A15 Nb3Pt (Pm-3n) by HSE06 => volume 17.1 Å³ per atom; vs expt.: volume 17.16 Å³/atom (diffraction)
Ag2AlLa (R-3m) by WC => volume 22.3 Å³ per atom
ordered Al2CS0.5Se0.5 (I-4) by PET-OMAD-S (machine-learned potential) => formation energy -0.49 eV per atom
La5PdSn2 (I4/mmm) by LDA (VWN) (remark: doubtful: it includes the strain energy of another functional's geometry) => energy of mixing from Pd3Sn and La3Sn in the Pm-3m structure 17.78 meV/atom
Co2Mg6Ni3Rh (Immm), +1% (001) biaxial strain by r2SCAN (remark: without LO-TO splitting) => highest zone-center phonon 339 cm⁻¹
Hg3SSe2 (P3m1), -1.6% uniaxial strain along [11-20] by LDA => calculated band gap 0.00 eV
AlCu2Pt (Pmm2) by HSE06 (remark: doubtful: it includes the strain energy of another functional's geometry) => formation energy -0.51 eV per atom
Cl2HgO2Pb2 (C2/m) by r2SCAN => volume 22.3 Å³ per atom